Calculated properties

MoGa2 (space group P6_222); PET-OMAD-S (machine-learned potential); lowest optical phonon frequency at Γ (imaginary shown as negative): 50.40 cm^-1
ScZr4In (space group Cmmm); r2SCAN+SOC; cell volume per atom: 23.0 A^3/atom
Cs3K2AuBi2 (space group R-3m); DFT-HSE06; density ρ: 5.140 g cm⁻³; ⟨dNN⟩: 3.415 Å; a: 6.366 Å; c lattice constant: 30.15 Å; mean distance between the Bi site and its first-shell neighbors: 2.763 Å
MgGeTl2In2O8 (space group Cm); DFT-PBEsol (remark: doubtful); conduction-band effective mass: 1.36 m_0
SrCo3O4 (space group Cmmm); DFT-PBEsol (remark: without LO-TO splitting); highest optical phonon frequency at Γ: 616 cm^-1
Nb6ON5 (space group I4/mmm); DFT-r2SCAN; electronic DOS in a window of about ±0.4 eV centered on the Fermi energy: 0.548 states/eV per atom
ZrGe2O6 (space group P-31m); TPSS; cell volume per atom: 10.8 A^3/atom
C12H11Cl3CoN6 (space group P-1); rVV10; cell volume per atom: 11.7 A^3/atom; vs measured: volume = 11.87 Å³/atom (100 K, diffraction)